{"formula": "InTlCd4Sr2", "sg": "R-3m", "xc": "LAK", "density of electronic states g(E) within roughly 0.2 eV on either side of the Fermi level [states/eV per atom]": 0.328}
{"formula": "Al7SrCaGe", "sg": "P4mm", "xc": "GGA-PBE", "remark": "doubtful", "density of electronic states g(E) within roughly 0.2 eV on either side of the Fermi level [states/eV per atom]": 0.351}
{"formula": "LaSe", "sg": "Fm-3m", "case": "on the lattice of LaS", "xc": "MS2", "density of electronic states g(E) within roughly 0.2 eV on either side of the Fermi level [states/eV per atom]": 0.514, "average v_F [10⁵ m/s]": 7.825}
{"formula": "AuBi3", "sg": "P4/mmm", "case": "at 3 GPa", "xc": "GGA-PBE", "density of electronic states g(E) within roughly 0.2 eV on either side of the Fermi level [states/eV per atom]": 0.451, "average v_F [10⁵ m/s]": 11.17}
{"formula": "Zr3CN2", "sg": "P-3m1", "case": "-0.75% biaxial strain in the (11-20) plane", "xc": "GGA-PBE", "density of electronic states g(E) within roughly 0.2 eV on either side of the Fermi level [states/eV per atom]": 0.300}
{"formula": "MoTi3Si3Ge", "sg": "Pmm2", "case": "+2.4% biaxial strain in the (100) plane", "xc": "r²SCAN", "density of electronic states g(E) within roughly 0.2 eV on either side of the Fermi level [states/eV per atom]": 0.541, "average in-plane stress (tensile positive) [GPa]": 4.420}
{"formula": "cubic FeSrO3", "xc": "r²SCAN", "density of electronic states g(E) within roughly 0.2 eV on either side of the Fermi level [states/eV per atom]": 0.171, "spin polarisation of the electronic states near the Fermi level [%]": -1.35, "maximum spin magnetic moment on a single atom [μ_B]": 3.281, "measured": "ordered moment = 2.96 μB (for Fe, at 2 K, by neutron diffraction, on a single crystal)"}
{"formula": "hcp Ti", "xc": "revPBE+SOC", "density of electronic states g(E) within roughly 0.2 eV on either side of the Fermi level [states/eV per atom]": 1.028}
{"formula": "PtMoTi2Si4", "sg": "Pm", "xc": "GGA-PBEsol", "density of electronic states g(E) within roughly 0.2 eV on either side of the Fermi level [states/eV per atom]": 0.463}
{"formula": "FePd", "sg": "Pm-3m", "case": "on the lattice of CoFe", "xc": "r²SCAN", "density of electronic states g(E) within roughly 0.2 eV on either side of the Fermi level [states/eV per atom]": 0.943, "average v_F [10⁵ m/s]": 4.020, "spin polarisation of the electronic states near the Fermi level [%]": -82.65, "maximum spin magnetic moment on a single atom [μ_B]": 2.982, "measured": "unstrained FePd (CuAu (L1_0) type, ordered, P4/mmm): ordered moment = 2.9 μB (for Fe, extrapolated to 0 K, neutron diffraction and magnetization)"}
{"formula": "MoTiN2", "sg": "P4/mmm", "case": "at 2.5 GPa", "xc": "GGA-PBE", "density of electronic states g(E) within roughly 0.2 eV on either side of the Fermi level [states/eV per atom]": 0.570}
{"formula": "ReWS4", "sg": "P-6m2", "xc": "DFT-LDA", "density of electronic states g(E) within roughly 0.2 eV on either side of the Fermi level [states/eV per atom]": 0.622, "maximum spin magnetic moment on a single atom [μ_B]": 0.000}